Computed values

Task: estimate the DFT-PBEsol result for Cr2Pd3Ir3 (Fmmm).
Answer: volume 14 Å³/atom

Q: What does DFT (r2SCAN) give for tetragonal CRhY (P4₂/mmc)?
A: The volume is 16 Å³/atom.

Task: estimate the r2SCAN-L result for cubic AlCoRuZr (F-43m).
Answer: volume 15 Å³/atom

Task: estimate the HISS result for tetragonal Nb₇Ru (I4/mmm).
Answer: volume 17 Å³/atom

Task: estimate the rVV10 result for C14H18Au2Cl4N2 (C2/m).
Answer: volume 11 Å³/atom
In the lab, it shows a volume of 11.88 Å³/atom (298 K, diffraction).

Task: estimate the MS-PBEl result for tetragonal As₂Ni₂Zr (I4/mmm).
Answer: volume 15 Å³/atom

Task: estimate the DFT (r2SCAN) result for tetragonal Br₄Cl₂Cs₂Rh (I4/mmm).
Answer: volume 33 Å³/atom

Q: What does r2SCANh give for cubic CaSiO3 perovskite (Pm-3m)?
A: The volume is 9 Å³/atom.
As measured, CaSiO3 (P-1) has a volume of 13.26 Å³/atom (diffraction).

Task: estimate the PET-OMat-S (machine-learned potential) result for rocksalt HgSe.
Answer: volume 25 Å³/atom
Experiment gives HgSe (F-43m) a volume of 27.98 Å³/atom (diffraction).

Q: What does DFT (r2SCAN) give for tetragonal FNZn₂ (I4₁/amd) (remark: doubtful)?
A: The volume is 11 Å³/atom.

Q: What does PET-OMAD-S (machine-learned potential) give for Li2Al2SeS3 (Fmm2) (P1 order with 67% unlike pairs)?
A: The volume is 20 Å³/atom.

Task: estimate the MACE-MPA-0 (machine-learned potential) result for trigonal PdRu₆Sn₄ (P3m1) (at 6 GPa).
Answer: volume 17 Å³/atom

Q: What does PET-MAD-S 1.6 (machine-learned potential) give for ZrIr6Al (P4/mmm) (+1% uniaxial strain along [001])?
A: The volume is 15 Å³/atom.

Q: What does DFT (r2SCAN) give for monoclinic Br₅PSr₄ (C2/m)?
A: The volume is 36 Å³/atom.

Q: What does DFT-PBEsol give for stannite Cu₂HgS₄Sn (biaxial ε∥ = -3%, (001) plane)?
A: The volume is 20 Å³/atom.

Q: What does DFT-PBEsol give for Ag4Co3IrTe8 (R-3m) (-2% biaxial strain in the (0001) plane)?
A: The volume is 24 Å³/atom.

Q: What does vdW-DF give for cubic Fe₂GeHf (Fm-3m)?
A: The volume is 14 Å³/atom.

Q: What does PET-OMat-S (machine-learned potential) give for tetragonal IrV₂ (I4/mmm)?
A: The volume is 14 Å³/atom.

Task: estimate the DFT (r2SCAN) result for trigonal LiNaS₄V₂ (P-3m1).
Answer: volume 15 Å³/atom

Q: What does HSEsol give for PbO2 (I41/amd) (+2% biaxial strain in the (100) plane)?
A: The volume is 16 Å³/atom.
Experimentally, unstrained PbO2 (P42/mnm) has a volume of 13.88 Å³/atom (diffraction).

Q: What does DFT (LDA) give for cubic MoNb (Pm-3m)?
A: The volume is 16 Å³/atom.

Q: What does DFT (r2SCAN) give for tetragonal FMnO (P4₁2₁2) (remark: not the ground state)?
A: The volume is 11 Å³/atom.

Task: estimate the SevenNet-l3i5 (machine-learned potential) result for cubic AgScZn₂ (Fm-3m).
Answer: volume 17 Å³/atom

Q: What does DFT (LDA) give for cubic LiO (F-43m)?
A: The volume is 10 Å³/atom.
As measured, LiO (P63/mmc) has a volume of 8.47 Å³/atom (diffraction).